DFT results

Ba3ZrNb2O9 in P4/mmm; MACE-MPA-0 (machine-learned potential); stiffness matrix element C44 61.85 GPa; VRH Poisson's ratio 0.289; polycrystalline longitudinal sound velocity 6.372 km/s; vt (polycrystal) 3.470 km/s; Debye temperature (elastic) 470.6 K
MgZn in P-6m2; GGA-PBE; average DOS within approximately ±0.2 eV of the Fermi level 0.291 states/eV per atom; avg. Fermi velocity vF 10.98 10⁵ m/s
tellurium-I, +1.5% uniaxial strain along [1-100]; PET-OMAD-S (machine-learned potential) (remark: without LO-TO splitting); highest phonon wavenumber at q = 0 (without LO–TO splitting) 126 1/cm [expt.: unstrained Te (crystalline tellurium (helical chains), P3121): highest zone-centre phonon 144 cm⁻¹ (Raman spectroscopy)]
Cd2SeSO8 in Amm2, +1.6% biaxial strain in the (001) plane, other dimensions held; GLLB-SC; electron effective mass 0.48 mₑ
Ca3Hg2 in P4/mbm; GGA-PBE; ΔEf -0.5 eV per atom [expt.: formation enthalpy -239 kJ/mol (298 K, Knudsen effusion mass spectrometry)]
tin(II) oxide, two-dimensional crystal, +4% uniaxial strain along a shortest lattice vector, other dimensions held; GGA-PBEsol; ΔE vs. the undeformed cell 5.682 meV per atom; uniaxial stress as force per unit width (positive for tension) 1.388 N/m
SiC in P63/mmc, +2% uniaxial strain along [11-20], other dimensions held; LDA; lowest optical-branch frequency at the BZ center (negative for an imaginary mode) 140.9 1/cm
MgZnO2 in Pmn21, +1% biaxial strain in the (001) plane; HSE06@PBE; calculated smallest direct gap 3.504 eV [expt.: MgZnO2 (alloy, P63mc): band gap 4.5 eV (film)]
LiFeNbO4 in Imma; vdW-DF-C09 (remark: doubtful: it includes the strain energy of another functional's geometry); ΔEf -2.3 eV per atom
Sr3Ti2SnO9 in P4/mmm; SevenNet-l3i5 (machine-learned potential) (remark: without LO-TO splitting); highest phonon wavenumber at q = 0 (without LO–TO splitting) 761 1/cm
CoNiCuAl3 in Cmcm; GGA-PBEsol; average DOS within approximately ±0.4 eV of the Fermi level 0.488 states/eV per atom
Sr2HfTaO6 in P4/mcc; MACE-MPA-0 (machine-learned potential); lowest optical-branch frequency at the BZ center (negative for an imaginary mode) -52.72 1/cm